FeAu2In [Pmmm] (ε_[100] = +3%, uniaxial) was studied in BEEF-vdW, where its magnetic moment per atom equals 0.00 μ_B/atom.
Within HSE06, CsAgAu2Se2 [C2/m] (+1.6% biaxial strain in the (001) plane, other dimensions held) is found to have a mean nearest-neighbour distance of 2.689 Å, a smallest first-neighbour distance of silver of 2.528 Å and a largest Ag–ligand distance in the first coordination shell of 2.528 Å.
Within HISS, MgCdScN [P2/m] is found to have a computed band gap E_g of 0.00 eV.
Within SOGGA, CCl3F3Si [C2/m] (ε_[100] = +2.4%, uniaxial) is found to have a computed smallest valence-to-conduction band gap at the same k-point of 6.299 eV.
CdIn2SiO6 [R3] was studied in PBEsol, where its volume equals 11.2 Å³/atom.
Within PET-OMat-S (machine-learned potential), CdPd2Ag [Fm-3m] is found to have an E_f of -0.27 eV per atom.
W2MoGe2Si4 [Fmm2] (+3% shear strain between [001] and [100]) was studied in PBEsol, where its mean nearest-neighbour distance equals 2.602 Å, its smallest first-neighbour distance of silicon equals 2.583 Å and its largest Si–ligand distance in the first coordination shell equals 2.688 Å.
zirconium dodecaboride (ZrB12) [Fm-3m] was studied in CHGNet 0.3.0 (machine-learned potential) (remark: without LO-TO splitting), where its highest optical phonon frequency at Γ equals 922 cm^-1. Measurements on it find a highest zone-centre phonon of 1090 cm⁻¹ (single crystal, polarised Raman scattering).
Ru9Co [P-6m2] was studied in SevenNet-0 (machine-learned potential) (remark: without LO-TO splitting), where its highest optical phonon frequency at Γ equals 239 cm^-1.
Within PBEsol, BaRhTeO6 [P312] (remark: doubtful: the average over energy may be far from the value at the Fermi level itself, and can even change the other way) is found to have a density of states N(E) averaged over approximately E_F ± 0.2 eV of 0.564 states/eV per atom.
Within r²SCAN, TaRu [P4/mmm] (under biaxial strain of +1% in the (100) plane) (remark: doubtful: two programs disagree under PBEsol) is found to have an extinction coefficient κ (λ = 193 nm) of 3.254.
Within HSEsol, Zr2MoGe6 [C222] is found to have a volume of 16.4 Å³/atom.
Within HSE06, Sr2YBiO2Te3 [Cm] (under biaxial strain of -2.4% in the (001) plane) is found to have a volume of 27.0 Å³/atom.
Within LDA, C3H7NO2Se [P212121] (remark: doubtful: it includes the strain energy of another functional's geometry) is found to have an E_f of -0.56 eV per atom.
ordered Ga0.5Al0.5Se0.875S0.125 [P3m1] was studied in PET-MAD-S 1.6+D3(BJ) (machine-learned potential), where its volume equals 24.2 Å³/atom.
C6Cl4BrNO [P21] was studied in HSE06+D3(BJ) (remark: doubtful), where its electron effective mass equals 8.58 m_0.
Within PET-MAD-S 1.6 (machine-learned potential), Ni4V2Ge5 [Ibam] (+2% uniaxial strain along [100]) is found to have an energy difference ΔE with respect to the unstrained lattice of 2.650 meV per atom and a uniaxial stress (+ tensile, − compressive) of 3.077 GPa.
Within GAM, TaCoSi [Pnma] is found to have a volume of 12.9 Å³/atom.
Within r²SCAN+rVV10, CaPd4O8 [R-3m] (under biaxial strain of -1.5% in the (0001) plane) (remark: doubtful: the average over energy may be far from the value at the Fermi level itself, and can even change the other way) is found to have a density of states N(E) averaged over approximately E_F ± 0.4 eV of 0.774 states/eV per atom.
Within r²SCAN, Nb2MoAl12 [Cm] (ε_[010] = -0.5%, uniaxial) is found to have a density of states N(E) averaged over approximately E_F ± 0.4 eV of 0.421 states/eV per atom, an energy difference ΔE with respect to the unstrained lattice of 0.292 meV per atom and a uniaxial stress (+ tensile, − compressive) of -0.985 GPa.
Within PBEsol, HfCoGe2 [P4/nmm] is found to have a bulk modulus of 145 GPa.
Within r²SCAN, InAg2Sn4 [C2/m] is found to have a volume of 25.2 Å³/atom.
ordered In0.5Ga1.5Al2NAs3 [Cm] was studied in r²SCAN, where its ⟨d_NN⟩ (As site, 4-fold coordination) equals 2.468 Å.
Within GAM, Na2H4InO4Br [P4/nmm] (with the lattice vectors of Na2H4InO4Cl) is found to have an electron effective mass of 0.42 m_0.
WNi [Pmma] was studied in optB88-vdW, where its density of states N(E) averaged over approximately E_F ± 0.2 eV equals 0.780 states/eV per atom and its mean carrier speed at the Fermi energy equals 3.835 10⁵ m/s.
Within BEEF-vdW, titanium(III) sulfide (Ti2S3) [R-3] (ε_[11-20] = +1.5%, uniaxial) is found to have a density of states N(E) averaged over approximately E_F ± 0.2 eV of 0.670 states/eV per atom.
Within r²SCAN0, Mg3Hg3Se4Te2 [P3m1] (under 1 GPa) is found to have a computed smallest valence-to-conduction band gap at the same k-point of 1.242 eV.
Sc3Ti3P2As3Sb [Cm] (on the lattice of Y3Sc3P2As3Sb) was studied in PBEsol+DMFT, where its maximum dynamically screened moment of a d shell in the paramagnetic state equals 0.276 μ_B, its maximum equal-time d-shell moment equals 1.625 μ_B and its quasiparticle mass enhancement 1/Z equals 1.224.
Within r²SCAN+rVV10, Mo3Co2Cu3 [R32] (remark: doubtful: a missing or small moment may come from starting with too little spin, or none) is found to have a density of states N(E) averaged over approximately E_F ± 0.2 eV of 0.950 states/eV per atom.
ordered Sc0.2Al0.4Ga0.4N [I-4m2] (under biaxial strain of -0.5% in the (001) plane) was studied in HSE06, where its computed band gap E_g equals 3.67 eV.
Hf4GaS8 [F-43m] was studied in r²SCAN, where its density of states N(E) averaged over approximately E_F ± 0.4 eV equals 0.389 states/eV per atom.
Cr3Pt5 [P4/mmm] was studied in PBEsol (remark: doubtful: it relaxed to a cell whose proportions differ from the given one's by over 8%), where its computed band gap E_g equals 0.00 eV.